At the r2SCAN level, cubic In2Pd (Fm-3m, cubic) shows a volume of 22 Å³ per atom.

At the HSE06 level, rhombohedral Fe3O8 (R-3m, rhombohedral) shows a volume of 11 Å³ per atom.

According to PBEsol, orthorhombic In2Au2Sr (Pnma, orthorhombic) has a volume of 24 Å³ per atom. Experiment gives it a volume of 24.10 Å³/atom (273 K, diffraction).

At the r2SCAN level, tetragonal AlHg2AgS4 (I-42m, tetragonal) shows a volume of 24 Å³ per atom.

According to r2SCAN+U+rVV10, orthorhombic CrO5P (Pnma, orthorhombic) has a volume of 12 Å³ per atom.

According to r2SCANh, Ni4TiGeO8 (F-43m) has a volume of 10 Å³ per atom.

According to r2SCAN, cubic Mn23B6 (Fm-3m, cubic) has a volume of 11 Å³ per atom.

At the r2SCAN level, Th3Pd2Ge4 (C2/m) shows a volume of 22 Å³ per atom.

At the r2SCAN+U level, orthorhombic NiLa4LiO8 (Cmmm, orthorhombic) shows a volume of 13 Å³ per atom.

According to r2SCAN+rVV10, monoclinic Ga2Ba4O7 (P21/c, monoclinic) has a volume of 17 Å³ per atom. As measured, Ga2Ba4O7 (P21/c) has a volume of 17.47 Å³/atom (diffraction).

According to rev-vdW-DF2, GaAsS3 (Cmc21) has a volume of 20 Å³ per atom.

According to r2SCAN+rVV10, rhombohedral In3S (R-3m, rhombohedral) has a volume of 25 Å³ per atom.

According to HSE06, orthorhombic LiRbO (Pnma, orthorhombic) has a volume of 17 Å³ per atom. Experimentally, it has a volume of 17.11 Å³/atom (diffraction).

According to optB86b-vdW, tetragonal CuHf (P4/nmm, tetragonal) has a volume of 17 Å³ per atom.

At the r2SCAN level, chalcopyrite GaCuTe2 shows a volume of 27 Å³ per atom.

According to r2SCAN, cubic Mo2Eu2O7 (Fd-3m, cubic) has a volume of 13 Å³ per atom.

According to HSE06, MgFeTi4O10 (Amm2) has a volume of 11 Å³ per atom.

At the r2SCAN level, ZnTi6N4 (P63/mmc) shows a volume of 12 Å³ per atom.

According to r2SCAN+rVV10, tetragonal Bi5PbLa8 (I-4, tetragonal) has a volume of 34 Å³ per atom.

At the r2SCAN level, ZnV2S4 (Fd-3m) shows a volume of 18 Å³ per atom.

According to r2SCAN+rVV10, trigonal Na6OTe2 (P-3m1, trigonal) has a volume of 23 Å³ per atom.

At the r2SCAN level, V3PN (Cmcm) shows a volume of 11 Å³ per atom.

According to r2SCAN, rock-salt BaS (Fm-3m) has a volume of 33 Å³ per atom. As measured, it has a volume of 32.58 Å³/atom (diffraction).

At the r2SCAN+U level, triclinic Li8Mn3CrP6O24 (P1, triclinic) shows a volume of 11 Å³ per atom.

At the r2SCAN+U level, wolframite WNiO4 shows a volume of 11 Å³ per atom. In experiments on it, the volume is 10.65 Å³/atom (diffraction).

At the r2SCAN+U level, 6H hexagonal perovskite MoCr2Ba3O9 shows a volume of 13 Å³ per atom.

According to r2SCAN, orthorhombic Mn2BaO3 (Immm, orthorhombic) has a volume of 14 Å³ per atom. In the lab, it shows a volume of 14.23 Å³/atom (diffraction).

At the r2SCAN+rVV10 level, rhombohedral BiMg2N (R-3m, rhombohedral) shows a volume of 17 Å³ per atom.

At the r2SCAN level, rhombohedral AlFeO3 (R3c, rhombohedral) shows a volume of 9 Å³ per atom. Experimentally, AlFeO3 (Pna21) has a volume of 9.85 Å³/atom (298 K, diffraction).

At the r2SCAN level, TiNiSi-type NiMnGe shows a volume of 13 Å³ per atom.

At the r2SCAN level, rhombohedral AlF3 shows a volume of 11 Å³ per atom. Experiment gives it a volume of 10.90 Å³/atom (diffraction).

At the r2SCAN+U level, NiAlW2O8 (P1) shows a volume of 10 Å³ per atom.